DFT results

DFT (PBE) run on ordered Ba₀.₅Ca₀.₅Al₄ (Cmmm, No. 65) finished: unit-cell parameter a = 6.306 angstrom, unit-cell edge length b = 11.30 angstrom, unit-cell parameter c = 6.312 angstrom
PBE+D3(BJ) run on tin platinum selenide SnPtSe₄ (C2/m, No. 12) finished: unit-cell parameter a = 12.75 angstrom, unit-cell edge length b = 3.810 angstrom, unit-cell parameter c = 6.577 angstrom, theoretical density = 7.596 g/cm³, mean nearest-neighbour distance = 2.564 angstrom, β (conventional cell) = 120.5 °
DFT (PBE) run on intermetallic Mg₅In₂ (C2/m, No. 12) finished: unit-cell parameter a = 15.90 angstrom, unit-cell edge length b = 6.233 angstrom, unit-cell parameter c = 7.428 angstrom, theoretical density = 3.558 g/cm³, mean nearest-neighbour distance = 2.981 angstrom, β (conventional cell) = 117.1 °
DFT (r2SCAN) run on Mg6CuSb (Amm2) finished: unit-cell parameter a = 4.925 angstrom, unit-cell edge length b = 6.134 angstrom, unit-cell parameter c = 11.26 angstrom
DFT (r2SCAN) run on CaSeO4 (I41/a) finished: unit-cell parameter a = 5.055 angstrom, unit-cell parameter c = 11.63 angstrom [measured: a = 5.048, c = 11.664 Å (synchrotron X-ray powder diffraction)]
PBE+D3(BJ) run on I1 P1 Zr1 (P3m1, No. 156) finished: unit-cell parameter a = 3.823 angstrom, unit-cell parameter c = 6.225 angstrom, theoretical density = 5.251 g/cm³, mean nearest-neighbour distance = 2.692 angstrom, mean layer spacing = 6.225 angstrom
DFT (PBE) run on CoNi2B3 (Amm2) finished: unit-cell parameter a = 8.964 angstrom, unit-cell edge length b = 2.931 angstrom, unit-cell parameter c = 7.296 angstrom
DFT (PBE) run on ordered InP₀.₅Sb₀.₅, (11-20) film, thickness ≈ 9 Å, indexed as {110} in the underlying cubic cell finished: unit-cell parameter a = 7.711 angstrom, unit-cell edge length b = 7.746 angstrom, mean nearest-neighbour distance = 2.637 angstrom, vertical distance between the top and bottom atoms = 7.733 angstrom
DFT (r2SCAN) run on ordered Sn₀.₅Si₀.₅O₂ (Cmmm, No. 65), In-for-Sn substitution (In_Sn), 1 in every 4 substituted finished: unit-cell parameter a = 6.293 angstrom, unit-cell edge length b = 6.491 angstrom, unit-cell parameter c = 2.947 angstrom, mean dopant-site bond length (CN = 6) = 2.102 angstrom, change in average atomic volume = 1.506 %
DFT (PBEsol) run on indium aluminum phosphide In₅Al₂P₇ (Cm, No. 8), Si-for-Al substitution (Si_Al) (site 1 of 2), 1 in every 6 substituted finished: unit-cell parameter a = 7.062 angstrom, unit-cell edge length b = 4.077 angstrom, unit-cell parameter c = 23.31 angstrom, mean dopant-site bond length (CN = 4) = 2.362 angstrom, change in average atomic volume = -0.225 %
PBE+D3(BJ) run on trigonal Te, with +1.2% equibiaxial strain applied parallel to (0001) finished: unit-cell parameter a = 4.367 angstrom, unit-cell parameter c = 5.945 angstrom [measured: unstrained Te (P3121): a = 4.457, c = 5.929 Å (diffraction)]
DFT (PBEsol) run on ordered W₀.₅Mo₀.₅N (P3̄m1, No. 164) finished: unit-cell parameter a = 2.826 angstrom, unit-cell parameter c = 5.699 angstrom, theoretical density = 12.96 g/cm³, mean nearest-neighbour distance = 2.164 angstrom, min. internuclear distance = 2.161 angstrom
DFT (PBE) run on O4 Se2 Ti3 (C2, No. 5) finished: unit-cell parameter a = 5.914 angstrom, unit-cell edge length b = 11.40 angstrom, unit-cell parameter c = 6.768 angstrom
DFT (PBEsol) run on ordered Hg₀.₅Zn₀.₅O (P3m1, No. 156), P-for-O substitution (P_O) (4-fold site), 1 in every 18 substituted finished: unit-cell parameter a = 3.373 angstrom, unit-cell parameter c = 5.922 angstrom, mean dopant-site bond length (CN = 4) = 2.322 angstrom, change in average atomic volume = 2.988 %
DFT (PBE) run on RuNiAl3 (I4mm) finished: unit-cell parameter a = 3.086 angstrom, unit-cell parameter c = 14.05 angstrom
DFT (r2SCAN) run on delta-TiH2 (Fm-3m), Mn substituting for Ti, 1 in 8 finished: unit-cell parameter a = 4.403 angstrom, mean dopant-site bond length (CN = 8) = 1.917 angstrom, change in average atomic volume = -0.425 %
DFT (r2SCAN) run on indium gallium arsenide In₂GaAs₃ (Imm2, No. 44), Ge-for-As substitution (Ge_As) (next to 2 Ga and 2 In), 1 in every 15 substituted finished: unit-cell parameter a = 4.202 angstrom, unit-cell edge length b = 12.61 angstrom, unit-cell parameter c = 5.999 angstrom, mean dopant-site bond length (CN = 4) = 2.535 angstrom, change in average atomic volume = 0.077 %
DFT (PBEsol) run on VOF (R-3m) finished: unit-cell parameter a = 3.351 angstrom, unit-cell parameter c = 17.62 angstrom
DFT (PBEsol) run on corundum V2O3 (R-3c) finished: unit-cell parameter a = 4.775 angstrom, unit-cell parameter c = 14.23 angstrom [measured: a = 4.949 Å (corundum)]
DFT (PBEsol) run on hafnium zirconium nitride HfZr₂N₃ (P3̄m1, No. 164) finished: unit-cell parameter a = 3.201 angstrom, unit-cell parameter c = 7.877 angstrom, theoretical density = 9.574 g/cm³, mean nearest-neighbour distance = 2.251 angstrom, min. internuclear distance = 2.237 angstrom
DFT (PBE) run on Li2 O6 Te1 Zr1 (R3, No. 146), Pb-for-Li substitution (Pb_Li) (site 2 of 2), doped with 25% lead finished: unit-cell parameter a = 5.490 angstrom, unit-cell parameter c = 14.09 angstrom, mean dopant-site bond length (CN = 3) = 2.460 angstrom, change in average atomic volume = 10.94 %
PBE+D3(BJ) run on tungsten hafnium sulfide W₃HfS₈ (P6̄m2, No. 187) finished: unit-cell parameter a = 3.234 angstrom, unit-cell parameter c = 24.18 angstrom
DFT (PBE) run on zinc-blende GaP finished: unit-cell parameter a = 5.502 angstrom [measured: a = 5.45 Å (zincblende, 300 K)]
DFT (PBEsol) run on CaFeP2O7 (P-1), Si substituting for P (site 1 of 2), 1 in 8 finished: unit-cell parameter a = 6.451 angstrom, unit-cell edge length b = 6.494 angstrom, unit-cell parameter c = 6.553 angstrom, mean dopant-site bond length (CN = 4) = 1.636 angstrom, change in average atomic volume = 0.393 %